DFT results

MgS4Se2Zn5 (P3m1), at 3 GPa; DFT-HSE06; mean atomic volume: 20.6 Å³/atom
sodium hafnium fluoride (Na2HfF6) (Immm); r²SCANh; computed lowest direct bandgap: 8.236 eV
TiVIr6 intermetallic (P-6m2), at 5 GPa; DFT-PBEsol; electronic density of states near the Fermi level (within about 0.2 eV): 0.590 states/eV per atom
M-Nb2O5, -1% uniaxial strain along [110]; DFT-PBEsol; E_strained − E_unstrained: 1.309 meV/atom; tension-positive uniaxial stress: -2.990 GPa
Ba2Au3In4Ga (P-4m2); DFT-PBEsol; heat of formation: -0.55 eV/atom
Mn2Ni4PtPd (Pmmm), +2.25% biaxial strain in the (001) plane; DFT-PBEsol; computed electronic band gap: 0.00 eV
ZnY2GeN4 (I-42m); DFT-PBEsol; C13: 111.6 GPa; C33: 156.2 GPa; C44: 25.48 GPa; Poisson's ratio (Hill): 0.393; speed of sound (longitudinal, polycrystalline): 5.588 km s⁻¹; shear sound speed (polycrystalline): 2.345 km s⁻¹
TiTaNiCu2 intermetallic (P4/nmm), -1.2% biaxial strain in the (110) plane; PET-OMat-S (machine-learned potential); mean atomic volume: 13.7 Å³/atom
Nb6AlGa intermetallic (Amm2); DFT-r2SCAN; spectral reflectance at 589 nm: 58.49 %; refractive index at 589 nm: 3.571; imaginary refractive index (589 nm): 3.677; refractive index at 193 nm: 1.461; imaginary refractive index (193 nm): 2.318
C8H28F10N4O2Ti2 (P2_1/c), at 2.5 GPa; DFT-r2SCAN (remark: not the ground state); mean atomic volume: 7.4 Å³/atom [lab value: C8H28F10N4O2Ti2 (P21/c) at ambient pressure: volume 8.26 Å³/atom (293 K, diffraction)]
gold vanadium fluoride (AuVF6) (R-3); DFT-r2SCAN; density: 5.495 g/cm3; mean nearest-neighbour distance: 1.877 angstrom; a-axis length: 5.116 angstrom; c: 14.48 angstrom
CsKCa2As2 (P4mm); WC; electron effective mass m*: 0.22 mₑ
Sc5Co4Cu intermetallic (P4/mmm); DFT-PBEsol; electronic density of states near the Fermi level (within about 0.2 eV): 0.518 states/eV per atom
C4S6 (P2_1/c), at 1.5 GPa; DFT (LDA) (remark: doubtful); hole effective mass mh* harmonically averaged over directions: 1.575 mₑ
La3Rh2ZnGa2 intermetallic (Imm2); DFT-PBEsol; density: 7.736 g/cm3; mean nearest-neighbour distance: 2.803 angstrom; a-axis length: 8.154 angstrom; b lattice parameter: 12.37 angstrom; c: 7.046 angstrom
GeInSb (R3m); SOGGA; heat of formation: 0.07 eV/atom
CSi8Sn (R3m), at 6 GPa; DFT-PBEsol; computed electronic band gap: 0.00 eV
potassium thallium calcium bromide (KTlCa2Br6) (R3), on the lattice of KTlPb2Br6; DFT-PBEsol (remark: doubtful); hole effective mass mh* harmonically averaged over directions: 8.467 mₑ
Pd3In intermetallic (Pm-3m), +3.6% biaxial strain in the (110) plane, other dimensions held; DFT (LDA); computed electronic band gap: 0.00 eV
ruthenium iron zinc carbide (RuFe2ZnC) (P4/mmm), +1.2% uniaxial strain along [001]; DFT-r2SCAN; electronic density of states near the Fermi level (within about 0.2 eV): 0.662 states/eV per atom; spin polarization near the Fermi level: -41.82 %; largest atomic spin magnetic moment: 2.373 μB
ruthenium silicide (Ru11Si5) (Pm-3m), on the lattice of Fe11Si5; HISS (remark: doubtful); computed lowest direct bandgap: 0.635 eV
cobalt platinum nickel silicide (CoPt4Ni3Si4) (Pm), +3% biaxial strain in the (001) plane, other dimensions held; DFT-r2SCAN; mean nearest-neighbour distance: 2.325 angstrom; shortest Ni–neighbor distance in the first coordination shell: 2.218 angstrom; longest Ni–X distance (X = first-shell neighbor): 2.958 angstrom
Nb2SeTe5Zr (P3m1), -1.2% biaxial strain in the (0001) plane; HSE06+D3(BJ); computed electronic band gap: 0.00 eV
CFKO3Sr (P-6m2), -1% biaxial strain in the (0001) plane; DFT-PBEsol; static dielectric constant ε0: 11.0
RhSn2 intermetallic (Pnma), +3.6% shear strain between [001] and [100]; DFT-PBEsol; electronic density of states near the Fermi level (within about 0.4 eV): 0.472 states/eV per atom; E_strained − E_unstrained: 3.562 meV/atom; τ_shear: 1.570 GPa
RuNiAl2 intermetallic (P4/mmm); DFT-r2SCAN; wavenumber of the lowest-lying optical phonon at the Brillouin zone centre (negative if imaginary): 169.7 1/cm
iron cobalt germanide (Fe3Co4Ge) (P4/mmm); LDA (VWN); total magnetic moment per atom: 1.73 μ_B/atom
C7H5As (Pc); r²SCAN+rVV10; electron effective mass m*: 1.85 mₑ
TaIrSi (Pnma); DFT-HSE06; computed electronic band gap: 0.00 eV
Y4CuZn intermetallic (P4/mmm); vdW-DF-C09; mean atomic volume: 24.1 Å³/atom
SrMnBi2 intermetallic (I-4m2), at 3 GPa; DFT-HSE06; total magnetic moment per atom: 0.00 μ_B/atom
lanthanum nickel tin oxide (La2NiSnO6) (P4/mmm), at 3 GPa; DFT (LDA); total magnetic moment per atom: 0.06 μ_B/atom